Simulation summary

According to r2SCAN, the (001) TiO2 surface (space group Pnma) (film thickness 18.0 Å) has a computed smallest direct gap of 3.149 eV. In experiments on bulk TiO2 (anatase, I41/amd), the smallest direct gap is 3.98 eV (experiment quoted from earlier work).
According to PBEsol, Sr3ZrTi2O9 (space group P-3m1) has a mean electron effective mass of 0.57 electron masses.
According to PBE+D3(BJ), a 2D form of GaS (space group R-3m) (1L) has a cleavage energy of 0.29 J/m².
At the HSE06@PBE level, a (110)-oriented slab of Cs2PtBr6 (about 8 Å thick, orientation given in the ordered crystal's axes, with fluorine in place of the outermost bromine) shows an ionization potential of 6.83 eV.
At the PBEsol level, a neutral O monovacancy in rutile VO2 (24-site supercell, μ_O at the O-rich limit) shows a formation energy of 3.91 eV.
At the PBE level, a neutral As vacancy in Mg6As2BiSb (space group Fmm2) (30-atom cell) shows a mean outward shift of the defect site's first shell of neighbours of 0.078 Å and a largest shift of a host atom of 0.550 Å.
According to SevenNet-l3i5 (machine-learned potential), a neutral Te-on-S antisite in Ge2STe (space group Cm) (36-atom cell, from the pure elements) has a formation energy of 0.42 eV.
According to PBE, the (110) Ru3Ni surface (space group Pmmm) (film thickness 8.6 Å) has a density of states within about 0.2 eV of the Fermi level of 1.293 states/eV per atom.
According to HSE06@PBE, double perovskite Sr2MgWO6 (space group I4/m) has a computed band gap of 4.82 eV. In the lab, it shows an optical gap of 3.6 eV (onset of absorption, approximate).
At the PBEsol level, the (001) Ru surface (space group Fm-3m) (film thickness 3.8 Å) shows a work function of 4.85 eV. Measurements on Ru (P63/mmc) find a work function of 5.52 eV ((001) face, macroscopic work function).
According to MACE-MPA-0 (machine-learned potential), the (010) SrCaNi4As4 surface (space group C2/m) (film thickness 6.1 Å) has a surface energy of 0.92 J/m².
According to CHGNet 0.3.0 (machine-learned potential), the (100) surface of TiRuO4 (space group Cmmm) (6.5 Å film) has a surface energy of 0.55 J/m².
According to PBEsol, ordered Mg0.2Cd0.8Se (space group I-4m2) has a bulk modulus of 51 GPa.
At the SCAN level, a neutral Sn monovacancy in SnSi2O6 (space group C2) (supercell of 36 atoms) shows a net spin moment of the cell of 4 μB and a largest spin moment on one atom of 0.731 μB.
According to LDA, the (100) tetragonal HfO2 surface (film thickness 8.8 Å) has an electron affinity of 2.12 eV. Measurements on HfO2 (phase not stated) find an electron affinity of 2.5 eV.
According to RPBE+U, the (10-10) Zn3SSe2 surface (space group P63mc) (film thickness 3.4 Å) has an ionization potential of 5.84 eV.
According to PBEsol, Cl incorporated on the O sublattice (1-fold site) in grattarolaite (Fe3PO7) (1 of 21 replaced) (remark: not the ground state) has a net spin moment of the cell of 44 μB and a largest spin moment on one atom of 4.009 μB.
At the WC level, the (001) Cu2MnSn surface (space group Cmcm) (film thickness 4.3 Å) shows a density of states within about 0.2 eV of the Fermi level of 0.532 states/eV per atom and a largest spin moment on one atom of 4.030 μB.
At the PBE level, Au substituting for Rh in RhAl3 (space group Pm-3m) (1 in 8) shows a density of states within about 0.4 eV of the Fermi level of 0.344 states/eV per atom.
According to PBE+D3(BJ), a 2D form of alpha-SnO (1L) has a computed band gap of 3.03 eV. In the lab, SnO (P4/nmm) shows an optical gap of 4.2 eV (nanostructure, 1 layer, electron energy-loss onset).
According to BLYP, the (010) surface of Ru2Pt (space group Immm) (3.8 Å film) has a work function of 4.65 eV.
According to SevenNet-l3i5 (machine-learned potential), ZnSiN2 (space group R3m) has a formation energy of -0.52 eV per atom.
At the PBE level, a neutral Si interstitial in ordered Ge0.1Si0.9 (space group Cm) (supercell of 30 atoms) shows a computed gap between filled and empty levels of 0.000 eV.
At the PET-OMAD-S+D3(BJ) (machine-learned potential) level, a 2D form of ZrTiSeS5 (space group Pm) (1L) shows a cleavage energy of 0.64 J/m².